First-principles data

GGA-PBEsol run on proustite silver thioarsenite, silicon at the arsenic position, on 1 of 4 sublattice sites finished: lattice parameter a = 10.23 angstrom, unit-cell parameter c = 9.302 angstrom, ⟨d⟩ from the doped site to its 3 NNs = 2.214 angstrom, change in average atomic volume = -1.847 %
GGA-PBE run on B2 MnZn (Pm-3m), Al substituting for Zn, 1 in 16 finished: lattice parameter a = 3.023 angstrom, ⟨d⟩ from the doped site to its 8 NNs = 2.628 angstrom, change in average atomic volume = 0.080 %
GGA-PBEsol run on HfSnO4 (P-421m), erbium at the hafnium position, on 1 of 4 sublattice sites finished: lattice parameter a = 4.815 angstrom, unit-cell parameter c = 6.486 angstrom, ⟨d⟩ from the doped site to its 6 NNs = 2.156 angstrom, change in average atomic volume = 1.363 %
GGA-PBEsol run on β-germanium nitride finished: lattice parameter a = 8.057 angstrom, unit-cell parameter c = 3.085 angstrom; vs measured: a = 8.038, c = 3.074 Å (β)
rev-vdW-DF2 run on Ge2Sb4S3Te5 (Pm) finished: lattice parameter a = 6.986 angstrom, b-axis lattice constant = 4.129 angstrom, unit-cell parameter c = 14.04 angstrom, mass density = 5.728 g/cm³, average nearest-neighbour interatomic distance = 2.787 angstrom, β angle of the conventional unit cell = 102.0 °
GGA-PBE run on delafossite AgCrO2 (R-3m), Zn substituting for Ag, 1 in 7 (remark: not the ground state) finished: lattice parameter a = 3.000 angstrom, unit-cell parameter c = 18.83 angstrom, ⟨d⟩ from the doped site to its 2 NNs = 2.159 angstrom, change in average atomic volume = -0.565 %
GGA-PBEsol run on Bi2FeAlO6 (R3), Ge substituting for Al, 1 in 4 finished: lattice parameter a = 5.500 angstrom, unit-cell parameter c = 13.54 angstrom, ⟨d⟩ from the doped site to its 6 NNs = 1.918 angstrom, change in average atomic volume = 0.883 %
GGA-PBE run on GaTe, Bi substituting for Te in a sheet, 1 in 18 finished: lattice parameter a = 4.160 angstrom, height difference Δz between the highest and lowest atoms = 5.241 angstrom, ⟨d⟩ from the doped site to its 3 NNs = 2.714 angstrom, ΔA_atom/A_atom = 1.460 %
GGA-PBE run on Cr3Si (Pm-3n) finished: lattice parameter a = 4.511 angstrom; vs measured: a = 4.56 Å
GGA-PBE run on MnP-type cobalt arsenide finished: lattice parameter a = 5.264 angstrom, b-axis lattice constant = 3.495 angstrom, unit-cell parameter c = 5.860 angstrom, mass density = 8.248 g/cm³, average nearest-neighbour interatomic distance = 2.312 angstrom, min. internuclear distance = 2.312 angstrom; vs measured: a = 5.286, b = 3.488, c = 5.867 Å (diffraction, on the paper's own axes), density = 8.22 g/cm³ (300 K)
PBE+D3(BJ) run on niobium disulfide (NbS2) (P63/mmc) finished: lattice parameter a = 3.302 angstrom, unit-cell parameter c = 11.53 angstrom; vs measured: a = 3.31, c = 11.89 Å (2H)
GGA-PBE run on BaPbZr2O6 (Pmm2), F substituting for O (2-fold site), 8.33% F finished: lattice parameter a = 4.208 angstrom, b-axis lattice constant = 8.518 angstrom, unit-cell parameter c = 4.236 angstrom, ⟨d⟩ from the doped site to its 2 NNs = 2.237 angstrom, change in average atomic volume = 0.636 %